MnNi4Ga (Cmcm)
functional: DFT-r2SCAN
site magnetic moment (max.): 3.50 μB
saturation magnetization: 0.89 T
absolute value of the spin polarization at EF: 18 %
energy of the lowest non-ferromagnetic order relative to the ferromagnetic state: 52 meV per magnetic atom

FeMo2O4 (I41/amd)
functional: r²SCAN+U
site magnetic moment (max.): 3.37 μB
saturation magnetization: 0.00 T
energy of the lowest non-ferromagnetic order relative to the ferromagnetic state: -167 meV per magnetic atom

N2PtTi6Zn (Fm-3m)
functional: DFT-r2SCAN
site magnetic moment (max.): 0.10 μB
saturation magnetization: 0.08 T
absolute value of the spin polarization at EF: 43 %
energy of the lowest non-ferromagnetic order relative to the ferromagnetic state: 1 meV per magnetic atom

IrOsO4 (Cmmm)
functional: DFT-r2SCAN
site magnetic moment (max.): 0.25 μB
saturation magnetization: 0.00 T
absolute value of the spin polarization at EF: 0.0 %
energy of the lowest non-ferromagnetic order relative to the ferromagnetic state: -10 meV per magnetic atom

NaMnCrF6 (R-3)
functional: DFT-PBE
site magnetic moment (max.): 4.07 μB
saturation magnetization: 0.00 T
experiment: NaMnCrF6 (phase not stated): saturation moment per atom = 0.67 μB (4.2 K)

F6FeNaPd (R3)
functional: r²SCAN+rVV10
site magnetic moment (max.): 3.93 μB
saturation magnetization: 0.29 T
energy of the lowest non-ferromagnetic order relative to the ferromagnetic state: 62 meV per magnetic atom

Li3Fe2As3O8 (Pm)
functional: r²SCAN+U
site magnetic moment (max.): 3.42 μB
saturation magnetization: 0.00 T
energy of the lowest non-ferromagnetic order relative to the ferromagnetic state: -10 meV per magnetic atom

BaMnO5P (C2/m)
functional: r²SCAN+U
site magnetic moment (max.): 3.27 μB
saturation magnetization: 0.00 T
energy of the lowest non-ferromagnetic order relative to the ferromagnetic state: -34 meV per magnetic atom

Be2MnO4 (Cmmm)
functional: r²SCAN+U
site magnetic moment (max.): 2.55 μB
saturation magnetization: 0.00 T
energy of the lowest non-ferromagnetic order relative to the ferromagnetic state: -19 meV per magnetic atom

Eu2InMg (Fm-3m)
functional: DFT-r2SCAN
site magnetic moment (max.): 6.97 μB
saturation magnetization: 0.00 T
absolute value of the spin polarization at EF: 0.0 %
energy of the lowest non-ferromagnetic order relative to the ferromagnetic state: -57 meV per magnetic atom

InTaS3I (Pc)
functional: r²SCAN+rVV10
remark: the magnetic order is undecided
site magnetic moment (max.): 0.31 μB
saturation magnetization: 0.05 T
absolute value of the spin polarization at EF: 57 %

O6OsRb2Sb (Fm-3m)
functional: DFT-r2SCAN
site magnetic moment (max.): 1.32 μB
saturation magnetization: 0.00 T
absolute value of the spin polarization at EF: 0.0 %
energy of the lowest non-ferromagnetic order relative to the ferromagnetic state: -53.2 meV per magnetic atom

Sr3Co2O7 (P-1)
functional: r²SCAN+U
site magnetic moment (max.): 2.89 μB
saturation magnetization: 0.00 T
energy of the lowest non-ferromagnetic order relative to the ferromagnetic state: -166.3 meV per magnetic atom

Co2Re (Fd-3m)
functional: DFT-r2SCAN
site magnetic moment (max.): 1.96 μB
saturation magnetization: 1.26 T
absolute value of the spin polarization at EF: 59 %
energy of the lowest non-ferromagnetic order relative to the ferromagnetic state: 126.7 meV per magnetic atom

La2AlVO6 (P21/c)
functional: DFT-r2SCAN
site magnetic moment (max.): 1.43 μB
saturation magnetization: 0.00 T
energy of the lowest non-ferromagnetic order relative to the ferromagnetic state: -13 meV per magnetic atom

O6Tc2Ti (P42/mnm)
functional: DFT-r2SCAN
site magnetic moment (max.): 1.58 μB
saturation magnetization: 0.00 T
energy of the lowest non-ferromagnetic order relative to the ferromagnetic state: -137 meV per magnetic atom

AgF7V (P-1)
functional: r²SCAN+U
site magnetic moment (max.): 0.49 μB
saturation magnetization: 0.00 T
energy of the lowest non-ferromagnetic order relative to the ferromagnetic state: -48 meV per magnetic atom

CSi2U3 (P4/mbm)
functional: DFT-r2SCAN
site magnetic moment (max.): 2.14 μB
saturation magnetization: 0.00 T
absolute value of the spin polarization at EF: 0.0 %
energy of the lowest non-ferromagnetic order relative to the ferromagnetic state: -29 meV per magnetic atom

BiMnO5V (P-1)
functional: DFT-PBEsol
site magnetic moment (max.): 3.79 μB
saturation magnetization: 0.00 T
energy of the lowest non-ferromagnetic order relative to the ferromagnetic state: -16 meV per magnetic atom

Ga2Gd4O (I4/mmm)
functional: DFT-r2SCAN
site magnetic moment (max.): 7.14 μB
saturation magnetization: 0.02 T
absolute value of the spin polarization at EF: 40 %
energy of the lowest non-ferromagnetic order relative to the ferromagnetic state: -24 meV per magnetic atom

Fe(IO3)3 (P63)
functional: DFT-r2SCAN
site magnetic moment (max.): 3.93 μB
saturation magnetization: 0.00 T
energy of the lowest non-ferromagnetic order relative to the ferromagnetic state: -11 meV per magnetic atom
experiment: ordered moment = 4.08 μB (for Fe, 1.6 K, neutron powder diffraction)

Br2Cl10Cr3Cs4 (Cm)
functional: r²SCAN+U
remark: the magnetic order is undecided
site magnetic moment (max.): 3.47 μB
saturation magnetization: 0.21 T
energy of the lowest non-ferromagnetic order relative to the ferromagnetic state: 0.0 meV per magnetic atom

β-FeMoO4 (C2/m)
functional: r²SCAN+U
site magnetic moment (max.): 3.46 μB
saturation magnetization: 0.00 T
energy of the lowest non-ferromagnetic order relative to the ferromagnetic state: -1 meV per magnetic atom

O4SrTc (I41/a)
functional: DFT-PBE
site magnetic moment (max.): 0.38 μB
saturation magnetization: 0.00 T
absolute value of the spin polarization at EF: 0.0 %
energy of the lowest non-ferromagnetic order relative to the ferromagnetic state: -6 meV per magnetic atom

Cs2HMn4Sb3 (Amm2)
functional: r²SCAN+rVV10
site magnetic moment (max.): 3.77 μB
saturation magnetization: 0.00 T
energy of the lowest non-ferromagnetic order relative to the ferromagnetic state: -287 meV per magnetic atom

Zr2Mn3Co3Ir2 (R-3m)
functional: DFT-r2SCAN
site magnetic moment (max.): 3.69 μB
saturation magnetization: 1.16 T
absolute value of the spin polarization at EF: 37 %
energy of the lowest non-ferromagnetic order relative to the ferromagnetic state: 58 meV per magnetic atom

C4InV5 (R-3m)
functional: DFT-r2SCAN
site magnetic moment (max.): 0.26 μB
saturation magnetization: 0.09 T
absolute value of the spin polarization at EF: 31 %
energy of the lowest non-ferromagnetic order relative to the ferromagnetic state: 2 meV per magnetic atom

Ag4Mg2Ni3O8 (P2/m)
functional: DFT-r2SCAN
remark: the magnetic order is undecided
site magnetic moment (max.): 1.52 μB
saturation magnetization: 0.11 T
absolute value of the spin polarization at EF: 70 %
energy of the lowest non-ferromagnetic order relative to the ferromagnetic state: 1 meV per magnetic atom

Cl2CrCs2I2 (Cmce)
functional: DFT-PBE
site magnetic moment (max.): 3.37 μB
saturation magnetization: 0.16 T
energy of the lowest non-ferromagnetic order relative to the ferromagnetic state: 0.0 meV per magnetic atom

CoF3 (C2/c)
functional: DFT-r2SCAN
site magnetic moment (max.): 3.01 μB
saturation magnetization: 0.00 T
energy of the lowest non-ferromagnetic order relative to the ferromagnetic state: -156 meV per magnetic atom
experiment: CoF3 (R-3c): ordered moment = 4.4 μB (for Co, 4.2 K)

9R-BaMnO3
functional: DFT-r2SCAN
site magnetic moment (max.): 2.43 μB
saturation magnetization: 0.00 T
energy of the lowest non-ferromagnetic order relative to the ferromagnetic state: -98 meV per magnetic atom
experiment: BaMnO3 (hexagonal, P63/mmc): ordered moment = 3 μB (for Mn, 1.8 K)

LaCo3Ni2 (P6/mmm)
functional: DFT-r2SCAN
remark: the magnetic order is undecided
site magnetic moment (max.): 1.80 μB
saturation magnetization: 0.69 T
absolute value of the spin polarization at EF: 65 %
energy of the lowest non-ferromagnetic order relative to the ferromagnetic state: 1 meV per magnetic atom